First-principles data

Crystal; Space group; System; Theory; Remark; Result; measured
WMo3Te8; Pm; -; DFT-LDA; -; calculated VBM–CBM gap 0.00 eV; -
ordered Sn₀.₅Ge₀.₅S; P4mm; -; HSE06@PBE; -; calculated VBM–CBM gap 0.58 eV; -
cadmium sulfide; P6₃mc; -; DFT (PBE); -; calculated min. direct gap 1.034 eV; CdS (sphalerite, F-43m): band gap 2.4 eV
gallium aluminum phosphide Ga₅AlP₆; P3m1; biaxially strained by +0.5% in the (0001) plane; DFT (PBE); -; "unit cell dimension a 3.902 Å; c 19.15 Å; density 3.692 g/cm^3; ⟨d_NN⟩ 2.390 Å; shortest Ga–neighbor distance in the first coordination shell 2.390 Å; longest center-to-vertex distance in the Ga coordination polyhedron 2.396 Å"; -
tungsten trioxide; Cmcm; uniaxial strain ∥ [100]: -3%; revPBE; -; "strain energy per atom 6.069 meV/atom; applied uniaxial stress (σ > 0 for tension) -4.457 GPa"; -
magnesium zinc oxide MgZn₅O₆; P3m1; +2% (0001) biaxial strain, out-of-plane dimension fixed; DFT (PBE); -; "⟨d_NN⟩ 2.028 Å; shortest O–neighbor distance in the first coordination shell 2.017 Å; longest center-to-vertex distance in the O coordination polyhedron 2.038 Å"; -
Al₃Ga₃As₂Sb₄; Cm; -2.4% (100) biaxial strain, out-of-plane dimension fixed; DFT (PBEsol); -; effective mass of electrons 0.13 m0; -
hafnium cobalt nickel silicide HfCoNi₂Si₄; Pm; uniaxial strain ∥ [100]: +1%; DFT (PBEsol); -; cell volume per atom 12.9 Å^3/atom; -
Ge₂BiInS₅; P3m1; -; hybrid DFT (HSE06); -; calculated min. direct gap 0.307 eV; -
SnSSe; P3m1; fixed PtSSe cell; PBE+D3(BJ); -; "⟨d_NN⟩ 2.565 Å; mean distance d_avg of the 6 nearest atoms from the Sn site 2.572 Å"; -
3C-silicon carbide; -; biaxially strained by +1% in the (001) plane; HSE06@PBE; -; calculated VBM–CBM gap 2.12 eV; unstrained SiC (F-43m): band gap 2.3 eV
In₄B₄As₃Sb₅; Pmm2; -; DFT (PBEsol); -; cell volume per atom 23.4 Å^3/atom; -
strontium titanate; R3m; -; DFT (PBEsol); doubtful: it includes the strain energy of another functional's geometry; energy difference ΔE with respect to the Pm3̄m phase 0.29 meV/atom; -
tantalum ditelluride; -; isolated sheet, fixed PtTe₂ cell; WC; -; WF 4.65 eV; -
Hf₄CN₃; C2/m; initial structure: C2/m, variant 1; DFT (PBEsol); -; DOS within ~0.4 eV of E_F 0.251 states/eV per atom; -
GaMo₂C MAX phase; -; uniaxial strain ∥ [11̄00]: -2.4%; DFT (PBEsol); -; "DOS within ~0.2 eV of E_F 0.544 states/eV per atom; strain energy per atom 4.981 meV/atom; applied uniaxial stress (σ > 0 for tension) -5.364 GPa"; -